Simulation summary

* Fe4CoNi2 (Fmm2), +3% biaxial strain in the (001) plane: GGA-PBEsol V/N 11.3 Å³/atom
* SrHg2P2 (P-3m1): GGA-PBEsol V/N 23.5 Å³/atom
* C5P4 (R3c): HSE06+D3(BJ) V/N 20.4 Å³/atom
* Ag3BiO4 (P-43m): optPBE-vdW V/N 18.0 Å³/atom
* LaKSeTe (R3m): TPSS V/N 36.1 Å³/atom
* AgFeSnSe4 (Imma), +1% biaxial strain in the (001) plane: SevenNet-0 (machine-learned potential) V/N 23.3 Å³/atom
* LuBr3 (P63/m): SevenNet-0+D3(BJ) (machine-learned potential) V/N 32.2 Å³/atom
* B7N4P3 (I-4m2), +3% uniaxial strain along [100]: GGA-PBEsol V/N 8.2 Å³/atom
* Sb4Te3 (R-3m), -4.5% uniaxial strain along [11-20]: LDA (remark: doubtful: it relaxed to a cell whose proportions differ from the given one's by over 8%) V/N 30.4 Å³/atom
* K3NaAu2As2 (Pm), at 4 GPa: r²SCAN V/N 24.8 Å³/atom
* TaNbAs2 (Imm2), -2.4% biaxial strain in the (001) plane: GGA-PBEsol V/N 16.7 Å³/atom
* W2Mo (Cmcm), +1.6% biaxial strain in the (001) plane: EAM (force field) V/N 16.2 Å³/atom
* Ta4Pd3Au (Pm), +0.5% biaxial strain in the (100) plane: GGA-PBEsol V/N 16.6 Å³/atom
* CuSiPS (R3m): MACE-MPA-0+D3(BJ) (machine-learned potential) V/N 17.3 Å³/atom
* Sn2Ge (Fm-3m): GGA-PBEsol V/N 26.9 Å³/atom
* In2Ga2PAsSb2 (Amm2): MACE-MPA-0 (machine-learned potential) V/N 28.9 Å³/atom
* Na2TiF6 (P-31m): MS-B86bl V/N 13.9 Å³/atom [expt.: Na2TiF6 (P-3m1): volume = 13.93 Å³/atom (diffraction)]
* In2O3 (Cmc21): GGA-PBEsol V/N 19.4 Å³/atom [expt.: In2O3 (R-3c): volume = 12.61 Å³/atom (diffraction)]
* SnGeSi6 (C2), C2 order: GFN1-xTB (tight binding) V/N 23.3 Å³/atom
* CuAuBi2Te6 (Cm), +0.8% uniaxial strain along [001]: r²SCAN V/N 33.6 Å³/atom
* 6H-BaRuO3 (P63/mmc): r²SCAN V/N 13.2 Å³/atom [expt.: BaRuO3 (R-3m): volume = 13.78 Å³/atom (diffraction)]
* CoS2O7 (P-1): GGA-PBEsol V/N 13.1 Å³/atom
* CsRbLa2O4 (P-6m2): r²SCAN V/N 20.4 Å³/atom
* RbKGeF6 (P312): GGA-PBEsol V/N 19.1 Å³/atom